DFT results

Crystal; Space group; Case; measured; Functional; Remark; Work function Φ [eV]
Pd(111) surface; -; -; -; RPBE; the slab's magnetism may be an artefact; 5.04
TiSi2; Fddd; (111) surface, outer planes as cut: Si/Si/Si/Ti at depths of 0.0/0.3/1.2/1.5 Å, axes: 4.8 × 8.3 × 8.5 Å; TiSi2 (Fddd): work function = 3.95 eV; RPBE//rev-vdW-DF2; not checked against measurements; 4.85
VSi2; P6222; (10-10) surface, outer planes as cut: Si/Si2/V/Si2 at depths of 0.0/0.6/1.3/1.9 Å; VSi2 (P6222): work function = 3.2 eV (298 K); r2SCAN+rVV10//rev-vdW-DF2; not checked against measurements; 4.65
IrSi (2 0 1) surface; No. 62; outer planes as cut: IrSi/IrSi/Ir/Si at depths of 0.0/1.0/1.2/1.6 Å, axes: 5.6 × 3.3 × 6.3 Å; IrSi (Pnma): work function = 5.08 eV (photoemission in UHV); optB88-vdW//rev-vdW-DF2; not checked against measurements; 5.12
Ru; No. 194; (1 1 -2 14) face, non-reconstructed, misoriented from the (0001) plane; -; RPBE on rescaled PBEsol geometries; not checked against measurements; 4.51
Rh2Si (1 0 0) surface; No. 62; outer planes as cut: Rh/Rh/Rh/Rh at depths of 0.0/0.7/1.0/1.7 Å, axes: 5.5 × 3.9 × 7.4 Å; -; r2SCAN+rVV10//rev-vdW-DF2; not checked against measurements; 4.34
Ru-substituted Co(0001) with 25% Ru in the first atomic layer; -; -; -; RPBE; the added element's arrangement is assumed; 4.86
Mo; Im-3m; (301) surface, unreconstructed, vicinal to (100); Mo (Im-3m): work function = 4.27 eV (mean of several measurements); r2SCAN+rVV10 on rescaled PBEsol geometries; not checked against measurements; 3.97